Q: What does HSEsol give for SrLaAgSe3 (space group C2/m, No. 12)?
A: The calculated E_gap is 1.66 eV.

Task: estimate the evGW@r2SCAN result for ordered W0.75Mo0.25O3 (space group I4mm, No. 107) (at 6 GPa).
Answer: calculated E_gap 1.48 eV

Task: estimate the PBEsol result for FeIr2Co (space group Pmmn, No. 59) (biaxially strained by -1% in the (001) plane).
Answer: calculated E_gap 0.00 eV

Q: What does r2SCAN+D4 give for C10H6Br2AgI4N2 (space group P-1)?
A: The calculated E_gap is 0.00 eV.

Q: What does HSE06 give for Na2YScTe4 (space group P2/m, No. 10)?
A: The calculated E_gap is 1.63 eV.

Q: What does WC give for Sr2Au3AlGe4 (space group P-4m2, No. 115) (uniaxially strained by +0.8% along [001])?
A: The calculated E_gap is 0.00 eV.

Task: estimate the PBEsol result for SnPd3Te6 (space group R3m, No. 160).
Answer: calculated E_gap 0.00 eV

Task: estimate the HSE06@PBE result for NaNCO (space group R3m) (at 8 GPa).
Answer: calculated E_gap 6.13 eV

Q: What does HSE06+D3(BJ) give for Bi4Ge3O12 (space group I4/mmm, No. 139)?
A: The calculated E_gap is 2.53 eV.
In the lab, Bi4Ge3O12 (eulytite, I-43d) shows a band gap of 4.1 eV (298 K, approximate).

Q: What does LDA give for VSe2 (space group P42/mnm, No. 136)?
A: The calculated E_gap is 0.00 eV.

Task: estimate the HSE06 result for Co6PtNi (space group C2/m) (+1.2% uniaxial strain along [100]).
Answer: calculated E_gap 0.00 eV

Task: estimate the HSE06+D3(BJ) result for SrBi4O6Br2 (space group I4/mmm, No. 139) (remark: doubtful).
Answer: calculated E_gap 0.62 eV

Q: What does HSE06 give for Ba2In2O5 (space group Ima2) (-1% uniaxial strain along [010])?
A: The calculated E_gap is 2.18 eV.
In experiments on Ba2In2O5 (Ima2), the optical gap is 2.94 eV (at an unstated temperature, by diffuse reflectance spectroscopy, on a polycrystal).

Task: estimate the HSE06 result for Sn2BiSbS5 (space group Cmc21) (on the lattice of Sn2BiSbSe5).
Answer: calculated E_gap 0.85 eV

Q: What does evGW0@r2SCAN give for LiSc2OsO6 (space group P21/c, No. 14) (biaxially strained by +1.5% in the (001) plane)?
A: The calculated E_gap is 2.17 eV.

Q: What does HSE06 give for ordered Mg0.25Zn0.75Se0.75Te0.25 (space group Imm2, No. 44)?
A: The calculated E_gap is 1.90 eV.

Q: What does DD-r2SCANH give for hexagonal LiO?
A: The calculated E_gap is 6.61 eV.
In the lab, it shows an optical gap of 3.0 eV (powder, 295 K, UV/Vis diffuse reflectance).

Task: estimate the PBEsol result for V5CoSi2 (space group P-4m2, No. 115).
Answer: calculated E_gap 0.00 eV

Q: What does HSE06 give for Nb3WFe2 (space group P4/mmm, No. 123) (in the ferromagnetic phase)?
A: The calculated E_gap is 0.00 eV.

Q: What does LMBJ give for CaBi2SnO6 (space group R3, No. 146)?
A: The calculated E_gap is 4.16 eV.

Task: estimate the r2SCAN result for BaMg2As2O8 (space group R-3, No. 148).
Answer: calculated E_gap 4.45 eV

Task: estimate the PBEsol+DMFT result for Y4Co3Zn (space group Pmm2, No. 25) (biaxially strained by +0.5% in the (010) plane).
Answer: calculated E_gap 0.00 eV

Task: estimate the mBJ result for ordered Sn0.5Ge0.5Se0.25Te0.75 (space group Cmmm, No. 65).
Answer: calculated E_gap 0.00 eV

Q: What does DSH give for ordered GaSi0.5Ge0.5O3 (space group P31m, No. 157)?
A: The calculated E_gap is 6.00 eV.